Computed values

According to DFT (LDA), rhombohedral Sb2Se3 (R-3m) has a cell volume per atom of 25.5 Å^3/atom. Measurements on Sb2Se3 (Pnma) find a volume of 26.92 Å³/atom (diffraction).

According to CHGNet 0.3.0 (machine-learned potential), orthorhombic Ni2RuTiSi8 (Cmmm) (at 12 GPa) has a cell volume per atom of 13.4 Å^3/atom.